First-principles data

YCBr in C2/m, sheet, 2 layers; optB86b-vdW; work function: 4.7 eV
β-Lu2O7Si2; MACE-MPA-0 (machine-learned potential); volume per atom: 13 A^3/atom [measured: volume 12.51 Å³/atom (293 K, diffraction)]
Zr2As3P in Pm, neutral As vacancy (site 4 of 6), 24-atom cell, from the pure elements; PBEsol (remark: doubtful: it includes the strain energy of another functional's geometry); defect formation energy: 2.7 eV
wurtzite CdS(10-10) slab, 14.6-Å-thick slab; PBE; calculated lowest direct bandgap: 1.360 eV [measured: bulk CdS (wurtzite, P63mc): band gap 2.45 eV]
MgO8Rh4Zn in F-43m; SevenNet-l3i5 (machine-learned potential); volume per atom: 12 A^3/atom
AgCl6Cs2Ga in P-3m1; PBE+D3(BJ); m_e*: 0.73 m_e
1T-S2Ta in P-3m1, nanosheet, number of layers: 2; PBE+D3(BJ); work function: 5.1 eV [measured: S2Ta (P-3m1): work function 5.2 eV]
OSn, neutral Sn monovacancy in a sheet, periodic cell with 36 atoms; PBEsol; work function: 5.3 eV
tetragonal ClLaO(100) slab in P4/nmm, 8.3-Å-thick slab; WC; E_vac − E_VBM: 5.8 eV
AgInSeTe in Pmm2; PBE; Debye temperature from elastic constants: 163.3 K
FeS, nanosheet; PBEsol; calculated band-gap energy: 0.0 eV
Mg6SbAs3 in Cm, neutral Mg vacancy (site 1 of 6), 30-atom cell, from the pure elements; MACE-MPA-0 (machine-learned potential); defect formation energy: 1.5 eV